Computed values

DFT-PBE gives lead zirconium titanium oxide (Pb2ZrTiO6) in #123 a lowest zone-center optical phonon frequency (negative if imaginary) of -234.7 cm^-1 and a ⟨ε∞⟩ of 7.492. Experimentally, PbZr0.5Ti0.5O3 (perovskite, P4mm) has an electronic permittivity of 5.64 (film, spectroscopic ellipsometry).

DFT-PBEsol gives palladium nickel germanide (Pd3NiGe4) in #6 (external pressure of 10 GPa) a first-shell Ge bond distance (max.) of 2.763 Å and a volumetric change of -5.668 %.

DFT (r2SCAN) predicts that a 2D sheet of Hf3S4Se2 (biaxial in-plane strain ε = -1.5%) has an average nearest-neighbour interatomic distance of 2.553 Å, a thickness d from the bottommost to the topmost atom of 3.075 Å, a shortest S–neighbor distance in the first coordination shell of 2.522 Å and a first-shell S bond distance (max.) of 2.540 Å.

HSE06@PBE gives sodium lutetium oxide (NaLuO2) in #166 a calculated lowest direct bandgap of 5.636 eV.

PBE0 predicts that rhombohedral BiFeO3 (external pressure of 15 GPa) has a net magnetic moment μ of 0.00 Bohr magnetons per atom. In experiments on BiFeO3 (perovskite), the saturation moment per atom is 0.01 μB (in a saturating field, 5 K, weak ferromagnetism of canted antiferromagnet, epitaxial film, SQUID magnetometry).

revPBE predicts that intermetallic NiCuAl4 in #65 has a density of states within about 0.2 eV of the Fermi energy of 0.346 states/eV per atom.

DFT-PBE gives lithium tantalum niobium oxide (Li2TaNbO6) in #5 (-1.5% (001) biaxial strain) a V/N of 12.1 Å³ per atom.

PET-OMat-S (machine-learned potential) gives Sn2Si4C3Ge3 in Cm (+2.4% biaxial strain in the (010) plane) an elastic strain energy of 9.755 meV per atom and an average in-plane normal stress (+ tensile, − compressive) of 3.520 GPa.